Computed values

When K2Au7Zn3 (P-6m2, #187) is calculated with DFT-r2SCAN, the average volume per atom is 20.7 Å³ per atom.
As measured, CaO (Fm-3m) has a volume of 13.92 Å³/atom (300 K, diffraction). We ran DFT-r2SCAN on CaO (F-43m) and found that its average volume per atom is 17.7 Å³ per atom.
When Li3EuCu5 (R-3m, #166) is calculated with DFT-r2SCAN, the average volume per atom is 15.6 Å³ per atom.
We ran DFT-PBE on TlBeF3 (Pnma, #62) and found that its average volume per atom is 17.3 Å³ per atom.
We ran r2SCAN+rVV10 on VSeI (P-3m1, #164) and found that its average volume per atom is 26.8 Å³ per atom.
We ran DFT-r2SCAN on Ta2AuBe3 (P63/mmc, #194) and found that its average volume per atom is 12.8 Å³ per atom.
We ran r2SCAN+rVV10 on BaHgGeTe4 (I-4, #82) and found that its average volume per atom is 36.0 Å³ per atom.
We ran PBE0 on BaPbHgF6 (P-6, #174) and found that its average volume per atom is 15.3 Å³ per atom.
We ran r2SCAN+rVV10 on CsSnBr3 (Im-3, #204) and found that its average volume per atom is 38.3 Å³ per atom.
When VNiP (P-62m, #189) (spin polarization neglected) is calculated with DFT-r2SCAN, the average volume per atom is 11.5 Å³ per atom.
Measurements on BaZnPF (P4/nmm) find a volume of 20.42 Å³/atom (293 K, diffraction). We ran DFT-r2SCAN on BaZnPF (P4/nmm, #129) and found that its average volume per atom is 20.4 Å³ per atom.
In the lab, AlAs (F-43m) shows a volume of 22.67 Å³/atom (diffraction). We ran DFT-r2SCAN on AlAs and found that its average volume per atom is 22.9 Å³ per atom.
In the lab, KVF3 (Pm-3m) shows a volume of 14.10 Å³/atom (diffraction). We ran r2SCAN+U on KVF3 (P63/mmc, #194) and found that its average volume per atom is 14.7 Å³ per atom.
We ran r2SCAN+U on BaCrSiO4 (Pmn21, #31) and found that its average volume per atom is 15.3 Å³ per atom.
We ran r2SCAN+rVV10 on CaVP2Se6 (R3) and found that its average volume per atom is 24.6 Å³ per atom.
When double perovskite Gd2ZnTiO6 is calculated with DFT-PBE, the average volume per atom is 11.9 Å³ per atom.
When SrNiMnN2 (Pmmn, #59) is calculated with DFT-r2SCAN, the average volume per atom is 15.6 Å³ per atom.
When LaB3C3 clathrate is calculated with DFT-r2SCAN, the average volume per atom is 8.5 Å³ per atom.
In the lab, LuN (Fm-3m) shows a volume of 13.53 Å³/atom (diffraction). When LuN (Fm-3m) is calculated with r2SCAN+rVV10, the average volume per atom is 13.2 Å³ per atom.
We ran DFT-r2SCAN on K2AuAs (Cmcm, #63) and found that its average volume per atom is 29.5 Å³ per atom.
We ran r2SCAN+U on Hg2FeWO6 (P-1, #2) and found that its average volume per atom is 14.1 Å³ per atom.
When Ca4VO5 (C2/m, #12) is calculated with r2SCAN+U, the average volume per atom is 12.9 Å³ per atom.
We ran r2SCAN+rVV10 on Cs2AgBi (Cmcm, #63) and found that its average volume per atom is 40.8 Å³ per atom.
We ran r2SCAN+rVV10 on KPdPS4 (P42/mnm, #136) and found that its average volume per atom is 27.3 Å³ per atom.
Experimentally, Li3PO4 (Pmn21) has a volume of 9.72 Å³/atom (diffraction). When beta-Li3PO4 is calculated with DFT-r2SCAN, the average volume per atom is 9.6 Å³ per atom.
As measured, KO3 (I4/mcm) has a volume of 16.35 Å³/atom (diffraction). When KO3 (Imm2, #44) is calculated with DFT-r2SCAN, the average volume per atom is 18.6 Å³ per atom.
We ran r2SCAN+U on MnThI6 (P-31c) and found that its average volume per atom is 44.6 Å³ per atom.
We ran DFT-PBE on ScIrSi (P213, #198) and found that its average volume per atom is 18.4 Å³ per atom.
When Th2O(AsO4)2 (C2/m) is calculated with DFT-PBE, the average volume per atom is 18.2 Å³ per atom.
We ran r2SCAN+rVV10 on LiVN2 (I-42d, #122) and found that its average volume per atom is 11.1 Å³ per atom.
In the lab, As2O3 (P21/c) shows a volume of 16.34 Å³/atom (298 K, diffraction). When claudetite (As2O3) is calculated with r2SCAN+rVV10, the average volume per atom is 15.3 Å³ per atom.
When MnAsO2(OH) (Cc, #9) is calculated with BEEF-vdW, the average volume per atom is 13.2 Å³ per atom.